First-principles data

Calculations on Ti3Mn in Immm, #71 (pressure: 1.5 GPa) with r2SCAN yield an atomic volume of 15.0 Å³ per atom.
With LDA, we obtain for RbIn2ClBr2 in I4/mmm, #139 an atomic volume of 32.3 Å³ per atom.
Calculations on YZn2Ga2 in Fmmm, #69 with PBEsol yield an atomic volume of 17.5 Å³ per atom.
Calculations on MoSi2C3 in P3m1, #156 with PBEsol yield an atomic volume of 11.1 Å³ per atom.
Calculations on LiZnSbO4 in I-4, #82 with HSE06 yield an atomic volume of 14.2 Å³ per atom.
Calculations on In3Ga2AlN6 in P3m1, #156 with PET-MAD-S 1.6 (machine-learned potential) yield an atomic volume of 13.3 Å³ per atom.
With r²SCAN+rVV10, we obtain for Ca3MoO6 in R-3, #148 an atomic volume of 13.7 Å³ per atom.
Calculations on ZnTa2O6 in C2/m, #12 with PBEsol yield an atomic volume of 12.1 Å³ per atom. As measured, ZnTa2O6 (Pbcn) has a volume of 11.32 Å³/atom (diffraction).
Calculations on TaV2Ru in F-43m, #216 with PET-OMat-S (machine-learned potential) yield an atomic volume of 14.6 Å³ per atom.
Calculations on K2TiRuF6 in Fm-3m with r²SCAN+D3(BJ)-ATM (remark: doubtful) yield an atomic volume of 15.6 Å³ per atom.
With LDA, we obtain for MgHgSn2As3P in P1, #1 (+1.5% (001) biaxial strain) an atomic volume of 26.6 Å³ per atom.
Calculations on Ti4AlSn in C2/m, #12 with PET-OMAD-S (machine-learned potential) yield an atomic volume of 17.1 Å³ per atom.
With PET-OMAD-S (machine-learned potential), we obtain for Pb3CdTe4 in Pmmm, #47 (+2% (001) biaxial strain) an atomic volume of 32.6 Å³ per atom.
Calculations on AlGa3SiO8 in Cm, #8 with MACE-MPA-0 (machine-learned potential) yield an atomic volume of 10.5 Å³ per atom.
Calculations on ScBiAl2O6 in R3, #146 with LDA yield an atomic volume of 10.0 Å³ per atom.
Calculations on NbZrC in P3m1, #156 with r2SCAN yield an atomic volume of 15.5 Å³ per atom.
With r²SCAN+D3(BJ), we obtain for LiO8 in Cm (at 1.5 GPa) an atomic volume of 9.7 Å³ per atom.
With PBEsol, we obtain for Cs2TiF6 in P-3m1, #164 an atomic volume of 18.3 Å³ per atom. Experiment gives Cs2TiF6 (P-3m1) a volume of 18.59 Å³/atom (295 K, diffraction).
With PET-OMat-S (machine-learned potential), we obtain for MgZn4S4Se in R3m, #160 (+2% (0001) biaxial strain) an atomic volume of 22.0 Å³ per atom.
Calculations on AlB5N6 in P3m1, #156 (pressure: 5 GPa) with PET-OMat-S (machine-learned potential) yield an atomic volume of 6.6 Å³ per atom.
Calculations on Cu2ZnI4 in I-42m, #121 (-1% [100] uniaxial strain) with r²SCAN+D3(BJ)-ATM yield an atomic volume of 30.5 Å³ per atom.
Calculations on TiSi4C5 in I-4, #82 (+1.2% (001) biaxial strain) with MS0 yield an atomic volume of 11.1 Å³ per atom.
With vdW-DF2, we obtain for MgZn4Se5 in I-4m2 (-3% biaxial strain in the (001) plane) an atomic volume of 25.3 Å³ per atom.
Calculations on MgLi2SiSe4 in Pmn2_1, #31 with PBEsol yield an atomic volume of 23.3 Å³ per atom.
With r2SCAN, we obtain for HgGaAlS3Se in P1, #1 an atomic volume of 23.6 Å³ per atom.
With r2SCAN, we obtain for WPtCu in I4mm, #107 an atomic volume of 14.1 Å³ per atom.
With r²SCAN-L, we obtain for NbRuPtAl in I-4m2, #119 an atomic volume of 15.3 Å³ per atom.
Calculations on Ga5AlP4Sb2 in Pmm2 (+0.75% biaxial strain in the (001) plane) with MACE-MPA-0 (machine-learned potential) yield an atomic volume of 23.6 Å³ per atom.
With PBEsol, we obtain for VPdS2 in R-3m, #166 an atomic volume of 15.2 Å³ per atom.
Calculations on KLu2NbO6 in R3 with AM05 yield an atomic volume of 14.0 Å³ per atom.
Calculations on Au2PtZn4 in R-3m, #166 with PBEsol yield an atomic volume of 15.9 Å³ per atom.
With PET-OMat-S (machine-learned potential), we obtain for Y2SnC in R-3m, #166 an atomic volume of 22.6 Å³ per atom.